DFT results

Crystal, Symmetry, System, Theory, Remark, Result, measured
SrSnO3, C2221, "Cl substituting for O (site 1 of 4), 1 in 24", hybrid DFT (HSE06), -, computed maximum bandgap in the neighbourhood of the Fermi energy 2.977 eV; computed E_LUMO − E_HOMO 0.000 eV, "undoped SrSnO3 (orthorhombic perovskite, Pnma): band gap = 4.27 eV (indirect)"
Mg2Nb2O7, P-1, "neutral Mg-on-Nb antisite (6-fold site), 44-atom cell, from the pure elements", MACE-MPA-0 (machine-learned potential), -, ΔEf 6.02 eV, -
double perovskite NaLa2RuO6, -, "substitutional lithium on the sodium site, 1 out of 4", DFT (r2SCAN), not the ground state, total magnetic moment per cell 12 Bohr magnetons; max. atomic spin moment ms 1.759 Bohr magnetons, -
HfTi2GeO8, Immm, "(001) surface plane, film 9.8 angstroms in thickness", HISS, -, electron affinity χ 4.92 eV, -
D0c Pt3Al, -, -, N12, -, DOS within ~0.4 eV of EF 0.530 states/eV per atom, -
L12 MnPt3, -, -, DFT (LDA), -, DOS within ~0.4 eV of EF 0.910 states/eV per atom; near-EF spin polarization 39.04 %; max. atomic spin moment ms 3.610 Bohr magnetons, "ordered moment = 3.6 μB (for Mn, 77 K, neutron diffraction with magnetization)"
CdZrF6, Fm-3m, "(001) surface, 16.9 Å film", hybrid DFT (HSE06), -, specific surface energy 0.27 J/m^2, -
Ti3Co4Cu, R-3m, "neutral copper-on-titanium antisite defect (8-fold site), vs. pure elements, 32 atoms/cell", DFT (LDA), doubtful: it includes the strain energy of another functional's geometry, ΔEf 1.34 eV, -
Rb3IrO4, I4/mmm, "substitutional rhodium on the iridium site, 1 out of 4", r2SCAN+D3(BJ), -, ΔE_sub 1.31 eV, -
Sc4SiPS2, -, "film with its surfaces parallel to the (100) planes, thickness of about 10 Å, with substitution of the outermost Sc by Lu", SOGGA, -, WF 3.49 eV, -
TmNi2P2, I4/mmm, "(100) surface plane, film 3.8 angstroms in thickness", DFT (r2SCAN), -, DOS within ~0.2 eV of EF 0.951 states/eV per atom; near-EF spin polarization -54.20 %; max. atomic spin moment ms 1.488 Bohr magnetons, -
Sn6GeSi5, Pm, "neutral fluorine in an interstitial position, vs. pure elements, 24 atoms/cell", DFT (r2SCAN), -, ΔEf -2.21 eV, -
KMnVF6, P312, "(11-20) surface plane, film 10.9 angstroms in thickness", DFT (r2SCAN), -, IP 5.30 eV, -
CaZn11, I41/amd, "substitutional gallium on the zinc site (site 3 of 3), 1 out of 22", hybrid DFT (HSE06), -, ΔE_sub 0.11 eV, -
CdZnSi2As4, I-4, "substitutional gold on the zinc site, 1 out of 8", DFT (r2SCAN), "doubtful: the moment doesn't fit the electron count, so bands are partly filled on this k-mesh", total magnetic moment per cell 0.750 Bohr magnetons; max. atomic spin moment ms 0.112 Bohr magnetons, -
Ca5Zn2Al, Fmmm, "neutral aluminum vacancy defect, 32-atom supercell", DFT (r2SCAN), -, DOS within ~0.4 eV of EF 0.817 states/eV per atom, -
In4Al2P5Sb, P1, "neutral aluminum-on-indium antisite defect (site 4 of 4), 48-atom supercell", r2SCAN0, -, computed maximum bandgap in the neighbourhood of the Fermi energy 2.290 eV; computed E_LUMO − E_HOMO 2.290 eV, -
UB2O6, -, "substitutional beryllium on the boron site in a sheet, 1 out of 6", DFT (r2SCAN), doubtful: the cell isn't fully relaxed, IP 8.20 eV, -
Ga4AlP3As2, Cm, "neutral gallium vacancy defect (site 4 of 4), vs. pure elements, 30 atoms/cell", DFT (r2SCAN), -, ΔEf 4.69 eV, -
NiZnAs, P4/nmm, "neutral zinc-on-nickel antisite defect, 24-atom supercell", hybrid DFT (HSE06), -, DOS within ~0.4 eV of EF 0.248 states/eV per atom, -
BaCaAu2, Fm-3m, "(110) surface, 10.7 Å film", MS0, doubtful, DOS within ~0.2 eV of EF 0.647 states/eV per atom, -
Cu2HgGeSe2Te2, Fmm2, "(110) surface plane, film 6.0 angstroms in thickness", DFT (PBEsol), -, electron affinity χ 4.57 eV, -
2H-AgAlO2, -, "(10-10) surface plane, film 7.5 angstroms in thickness", AM05, -, IP 5.20 eV, -
2H-WSe2, P63/mmc, -, DD-r2SCANH, -, computed maximum bandgap in the neighbourhood of the Fermi energy 1.480 eV; computed E_LUMO − E_HOMO 1.480 eV, "band gap = 1.3 eV (2H, time-resolved ARPES)"